Task: estimate the DFT-PBEsol result for Ba2FeWO6 (Fm-3m).
Answer: atomic volume 13 Å³/atom
Measurements on it find a volume of 13.46 Å³/atom (diffraction).

Task: estimate the DFT-PBEsol result for HgInGaTe₄ (Aem2).
Answer: atomic volume 33 Å³/atom

Task: estimate the DFT-PBEsol result for CoTiNi₂Ge₄ (Pm).
Answer: atomic volume 14 Å³/atom

Q: What does CHGNet 0.3.0+D3(BJ) (machine-learned potential) give for alpha-PbO2-type silica?
A: The atomic volume is 8 Å³/atom.
When SiO2 (P3221) is measured, the volume is 12.58 Å³/atom (298 K, diffraction).